DFT results

Task: estimate the r2SCAN meta-GGA result for InAl2N3 (Cmc21) (+1.5% uniaxial strain along [001], other dimensions held).
Answer: mean distance to the nearest neighbour 1.934 Å, shortest distance from In to its first shell of neighbours 2.122 Å and longest distance from In to its first shell of neighbours 2.166 Å

Task: estimate the DFT (PBE) result for Sc2InAlN4 (Cm) (at 5 GPa).
Answer: static dielectric constant 41.1

Q: What does rev-vdW-DF2 give for MoTaS4 (P-6m2, No. 187) (+1.5% biaxial strain in the (0001) plane)?
A: The lattice constant a is 3.295 Å, the lattice constant c is 12.18 Å, the density is 5.875 g/cm³, the mean distance to the nearest neighbour is 2.455 Å, the shortest distance from Ta to its first shell of neighbours is 2.470 Å and the longest distance from Ta to its first shell of neighbours is 2.470 Å.

Task: estimate the r2SCAN+rVV10 result for ordered PbS0.25Se0.25Te0.5 (Fmmm, No. 69) (remark: doubtful: it includes the strain energy of another functional's geometry).
Answer: formation energy -0.57 eV per atom

Q: What does DFT (PBE) give for ordered In0.5Al0.5P0.5Sb0.5 (R3m, No. 160) (-1% uniaxial strain along [11-20])?
A: The energy relative to the unstrained cell is 0.703 meV/atom and the uniaxial stress, positive in tension is -0.799 GPa.

Task: estimate the CHGNet 0.3.0 (machine-learned potential) result for diamond (C).
Answer: volume 5.7 Å³ per atom
Experiment gives it a volume of 5.67 Å³/atom (diffraction).

Q: What does r2SCAN meta-GGA give for Cs2CuAlCl6 (Fm-3m)?
A: The volume is 24.8 Å³ per atom.

Q: What does HSE06 hybrid DFT give for Sc4O3S3 (P2/m, No. 10) (at 8 GPa)?
A: The calculated band gap is 0.76 eV.

Q: What does DFT (PBE) give for Cu7InO4 (P2/m, No. 10) (-1.5% biaxial strain in the (100) plane) (remark: doubtful)?
A: The hole mass (harmonic mean over directions) is 1.113 m_e.

Task: estimate the r2SCAN meta-GGA result for SiGa (P6_3mc, No. 186) (at 2 GPa).
Answer: volume 20.6 Å³ per atom

Task: estimate the DFT-LDA result for chalcopyrite InCuSe2 (I-42d, No. 122) (-0.75% biaxial strain in the (001) plane).
Answer: calculated band gap 0.00 eV
Experiment gives unstrained InCuSe2 (chalcopyrite, I-42d) a band gap of 1.02 eV (approximate).

Q: What does r2SCAN meta-GGA give for Ta3Ge5 (P4/mmm, No. 123)?
A: The lattice constant a is 4.290 Å, the lattice constant c is 7.289 Å, the density is 11.21 g/cm³ and the mean distance to the nearest neighbour is 2.808 Å.